{"formula": "MgTiN₂", "sg": "R3̄m, No. 166", "xc": "r2SCAN", "cell volume per atom [A^3/atom]": 9.8}
{"formula": "Ba₂ZnO₃", "sg": "Immm, No. 71", "xc": "HSE06", "cell volume per atom [A^3/atom]": 17.5, "measured": "Ba2ZnO3 (C2/c): volume 17.36 Å³/atom (diffraction)"}
{"formula": "Te₂AsPCl₂", "sg": "Pm, No. 6", "xc": "HSE06+D3", "cell volume per atom [A^3/atom]": 27.1}
{"formula": "LiSr₄B₃N₆", "sg": "Im3̄m, No. 229", "xc": "r2SCAN+SOC", "cell volume per atom [A^3/atom]": 14.7, "measured": "volume 14.80 Å³/atom (diffraction)"}
{"formula": "TiNi₂", "sg": "Fd3̄m, No. 227", "xc": "PET-OMat-S (machine-learned potential)", "cell volume per atom [A^3/atom]": 12.5}
{"formula": "BaSrScNbO6", "sg": "Cm", "xc": "PBEsol", "cell volume per atom [A^3/atom]": 13.3}
{"formula": "Mg4ZnO5", "sg": "I4/mmm", "case": "at 12 GPa", "xc": "r2SCAN", "cell volume per atom [A^3/atom]": 8.8}
{"formula": "CdSbP", "sg": "P1", "xc": "MACE-MPA-0 (machine-learned potential)", "cell volume per atom [A^3/atom]": 27.9}
{"formula": "Zr₃TiTa₄Si₄", "sg": "Amm2, No. 38", "xc": "r2SCAN+SOC", "cell volume per atom [A^3/atom]": 17.8}
{"formula": "ordered InP₀.₆As₀.₄", "sg": "Imm2, No. 44", "xc": "vdW-DF3-opt2", "cell volume per atom [A^3/atom]": 27.1}
{"formula": "Tl₂Se (thallous selenide)", "sg": "P3̄m1, No. 164", "xc": "PET-OMat-S (machine-learned potential)", "cell volume per atom [A^3/atom]": 35.5}
{"formula": "Ca₂PdCu", "sg": "Fm3̄m, No. 225", "xc": "PBEsol", "cell volume per atom [A^3/atom]": 21.1}
{"formula": "TiAg₂Al₃", "sg": "Pm, No. 6", "xc": "r2SCAN+SOC", "cell volume per atom [A^3/atom]": 16.3}
{"formula": "PtAu", "sg": "P4/nmm, No. 129", "case": "4 + 4 superlattice", "xc": "PET-MAD-S 1.6 (machine-learned potential)", "cell volume per atom [A^3/atom]": 16.6}
{"formula": "Na₂Be₂AsP", "sg": "Imma, No. 74", "xc": "r2SCAN-L", "cell volume per atom [A^3/atom]": 16.3}
{"formula": "InZn", "sg": "C2/m, No. 12", "xc": "LDA", "cell volume per atom [A^3/atom]": 19.3}
{"formula": "Ta4Cr3", "sg": "P6/mmm", "case": "+1.2% uniaxial strain along [0001]", "xc": "HSE06", "cell volume per atom [A^3/atom]": 15.3}
{"formula": "GaAl₃As₂PSb", "sg": "Pm, No. 6", "xc": "LDA", "cell volume per atom [A^3/atom]": 23.1}
{"formula": "Mg₂SiO₄ (magnesium orthosilicate)", "sg": "Cmc2₁, No. 36", "case": "at 15 GPa", "xc": "PBEsol", "cell volume per atom [A^3/atom]": 8.1, "measured": "Mg2SiO4 (Pnma) at ambient pressure: volume 10.37 Å³/atom (298 K, diffraction)"}
{"formula": "beta-cristobalite SiO2", "sg": "I-42d", "case": "-1% uniaxial strain along [110]", "xc": "BKS (force field)", "cell volume per atom [A^3/atom]": 16.7, "measured": "unstrained SiO2 (P3221): volume 12.55 Å³/atom (diffraction)"}
{"formula": "K₂CdGeS₄", "sg": "C2, No. 5", "xc": "HSE06", "cell volume per atom [A^3/atom]": 27.6}
{"formula": "ICl (iodine chloride)", "sg": "P2₁/c, No. 14", "xc": "BEEF-vdW", "remark": "doubtful: it relaxed to a cell whose proportions differ from the given one's by over 8%", "cell volume per atom [A^3/atom]": 41.5, "measured": "volume 35.72 Å³/atom (diffraction)"}
{"formula": "ordered Ga₀.₅Al₀.₅P", "sg": "R3m, No. 160", "case": "at 3 GPa", "xc": "r2SCAN", "cell volume per atom [A^3/atom]": 19.7}
{"formula": "C15 NbCr₂", "sg": "Fd3̄m, No. 227", "xc": "SevenNet-0 (machine-learned potential)", "cell volume per atom [A^3/atom]": 14.1, "measured": "volume 14.13 Å³/atom (diffraction)"}